Formula & Space group & System & Functional & Result & experiment \\
\hline
Ta(SeO3)F3 & R-3 & - & vdW-DF-cx & crystallographic density D$_{x}$ 4.86 g/cm^3; energy above the convex hull of competing phases 51 meV per atom & - \\
CsScTeSe & P6$_{3}$mc, no. 186 & - & r2SCAN+rVV10 & crystallographic density D$_{x}$ 4.99 g/cm^3; energy above the convex hull of competing phases 16 meV per atom; atomization energy per atom 4.20 eV per atom & - \\
Pb$_{2}$Hf$_{5}$N$_{4}$ & P$\bar{3}$m1, no. 164 & - & r2SCAN+rVV10 & V/N 15.7 Å³ per atom & - \\
CuInSi$_{4}$P$_{4}$ & P1, no. 1 & - & r2SCAN & bulk modulus B$_{0}$ 93 GPa & - \\
Magnéli phase tetravanadium heptoxide & - & - & HSE06 & V/N 10.1 Å³ per atom & volume = 9.82 Å³/atom (diffraction) \\
Sc$_{2}$WSi$_{2}$ & P4/mbm, no. 127 & - & r2SCAN & magnetization M 0.00 μ_B/atom & - \\
Cs5H4 & P-3m1 & scheme: MBD-FI, parts: layers & HSE06 without dispersion (on r2SCAN+rVV10's structures) & exfoliation energy E$_{exf}$ at the HSE06 level with no vdW term 19.8 meV/Å^2 & - \\
W$_{4}$Si$_{8}$N$_{16}$F & P6$_{3}$mc, no. 186 & - & r2SCAN & V/N 11.8 Å³ per atom & - \\
NaSi$_{13}$C$_{12}$H$_{9}$ & P1, no. 1 & - & evGW0 & computed energy band gap 4.60 eV & - \\
Sr2SnGe3(PO4)6 & Cm & - & PBEsol & formation energy -2.27 eV per atom & - \\
Ba$_{2}$RhH$_{6}$(331) slab & Fm$\bar{3}$m, no. 225 & - & r2SCAN & work function φ 2.02 eV & - \\
CdZnTe$_{2}$ & Pna2$_{1}$, no. 33 & H interstitial & r2SCAN, against HSE06's band edges & donor ionization energy 0.81 eV; min(E$_{T}$ − E$_{V}$, E$_{C}$ − E$_{T}$) for the deepest defect level 0.81 eV; E$_{A}$ − E$_{V}$ 1.04 eV; formation energy of H_i⁺ at the VBM 1.11 eV & - \\
Li$_{2}$PtAl$_{2}$ & I4/mmm, no. 139 & - & RPA on RPBE's orbitals, for r2SCAN's lowest face & surface energy γ (RPA) 0.55 J/m² & - \\
K$_{3}$Na$_{2}$In$_{4}$I$_{9}$ & Immm, no. 71 & - & r2SCAN+rVV10 & magnetization M 0.00 μ_B/atom & - \\
Hf3BN2 & Immm & (101) surface, sites: 2 & RPA, on RPBE's structures & ΔE$_{ads}$ of CO at the RPA level -1.94 eV & - \\
NaMgSb & P4/nmm, no. 129 & - & HSE06 & computed direct gap E$_{g}$^dir 1.71 eV & - \\